Calculated properties

With r2SCAN+U, we obtain for Co₂VO₄ in P4₁ a calculated bandgap of 1.18 eV.
With HSE06 hybrid DFT, we obtain for MgBe₂Al₂N₄ in P3̄m1 a calculated bandgap of 4.05 eV.
Calculations on Be10O7N2 in P3m1 with DD-RSH-CAM yield a calculated bandgap of 6.62 eV.
Calculations on CoBO₃ in C2/c with r2SCAN meta-GGA yield a calculated bandgap of 1.43 eV.
Calculations on TiS2 in Cmce with HSE06 hybrid DFT yield a calculated bandgap of 0.45 eV. Experiment gives TiS2 (P-3m1) a band gap of 0.3 eV (give or take 0.1, an indirect gap, at an unstated temperature, by angle-resolved photoemission, on a nearly stoichiometric sample).
With HSE06 hybrid DFT, we obtain for CdV4O11 in C2/m a calculated bandgap of 3.04 eV.
Calculations on SiOS in I-43m with r2SCAN meta-GGA yield a calculated bandgap of 5.05 eV.
Calculations on Si3As4 in C2/m with HSE06 hybrid DFT yield a calculated bandgap of 1.49 eV.
Calculations on 2H-tungsten diselenide with an optimally tuned hybrid with spin-orbit coupling yield a calculated bandgap of 1.30 eV. Experimentally, it has a band gap of 1.2 eV (2H).
Calculations on LiNiAl₄As₂ in R3̄m with r2SCAN meta-GGA yield a calculated bandgap of 0.00 eV.
Calculations on GdSiBO5 in P31 with HSE06 hybrid DFT yield a calculated bandgap of 7.10 eV.
Calculations on BeB₂CN₄ in P6̄ with HSE06 hybrid DFT yield a calculated bandgap of 3.42 eV.
With HSEsol, we obtain for zinc-blende indium phosphide in F4̄3m (nonmagnetic calculation) a calculated bandgap of 1.41 eV. As measured, InP (F-43m) has a band gap of 1.34 eV (298 K).
Calculations on Al₂WO₆ in P4₂/mnm with HSE06 hybrid DFT yield a calculated bandgap of 3.14 eV.
Calculations on GaAl4P5 in Cmc21 with HSE06 hybrid DFT yield a calculated bandgap of 2.51 eV.
With r2SCAN meta-GGA, we obtain for Al₂Ti₂SnSi₂O₁₃ in P312 a calculated bandgap of 3.44 eV.
With TASK, we obtain for Ga₂AlP₃ in P6₃mc a calculated bandgap of 2.62 eV.
Calculations on rock-salt hafnium carbide in Fm3̄m with r2SCAN meta-GGA yield a calculated bandgap of 0.00 eV.
With r2SCAN meta-GGA, we obtain for W₂ReB₆ in Cmcm a calculated bandgap of 0.00 eV.
Calculations on Rb₂HgGe in Cmcm with HSE06 hybrid DFT yield a calculated bandgap of 0.55 eV.
With r2SCAN+rVV10, we obtain for MgAuGa in P6̄2m a calculated bandgap of 0.00 eV.
Calculations on TlO in R3̄m with r2SCAN meta-GGA (remark: without spin-orbit coupling) yield a calculated bandgap of 0.06 eV.
With r2SCAN meta-GGA, we obtain for Na₅As₃ in P4/mmm a calculated bandgap of 0.00 eV.
Calculations on Y₂ScN₃ in P3̄m1 with HSE06 hybrid DFT yield a calculated bandgap of 0.99 eV.